AuScO (space group R-3m) by r²SCAN => volume 15.7 Å^3/atom
orthorhombic FeYC (space group Imma) by r²SCAN => largest local moment 1.98 Bohr magnetons, magnetization 0.00 T, magnitude of the spin polarization at the Fermi level 0.00 %, E(lowest non-FM order) − E(FM) -107.7 meV per magnetic atom
monoclinic SnSb2O7 (space group C2/c), compare: mixture by BEEF-vdW => BEEF-vdW formation energy -1.319 eV per atom, formation energy uncertainty from the BEEF-vdW ensemble 0.166 eV per atom, ensemble error estimate for the energy with respect to the mixture of competing phases 1 meV per atom, fraction of ensemble samples in which its formation from the competing phases is energetically favourable 99 %
tetragonal Ga2La (space group I41/amd), spin-paired calculation by r²SCAN => volume 23.8 Å^3/atom [experiment: Ga2La (P6/mmm): volume 23.72 Å³/atom (293 K, diffraction)]
orthorhombic Cr2GeN (space group Cmcm) by r²SCAN => theoretical density 6.75 g/cm³, decomposition energy (negative if stable) 84 meV per atom, cohesive energy per atom 4.26 eV per atom, DOS at the Fermi level 0.69 per eV per atom
triclinic LiGa(CO3)2·10H2O (space group P-1) by HSE => computed energy gap 6.61 eV
monoclinic BeSi2Sb2 (space group C2/c) by r2SCAN+rVV10 => volume 23.3 Å^3/atom
cubic Pb4OS3 (space group Pm-3m) by r2SCAN+rVV10 => total magnetic moment per atom 0.00 μB per atom
monoclinic TiNaKF6 (space group P21/c) by r²SCAN => formation energy from the elements -3.49 eV per atom
tetragonal Au2Ta2Ge (space group P4/n) by r²SCAN => formation energy from the elements -0.16 eV per atom
orthorhombic GeIr2O7 (space group Pnna) by r2SCAN+rVV10 => volume 10.1 Å^3/atom
TiCoB4 (space group Pbam) by r²SCAN => theoretical density 5.17 g/cm³, cohesive energy per atom 6.23 eV per atom, DOS at the Fermi level 0.356 per eV per atom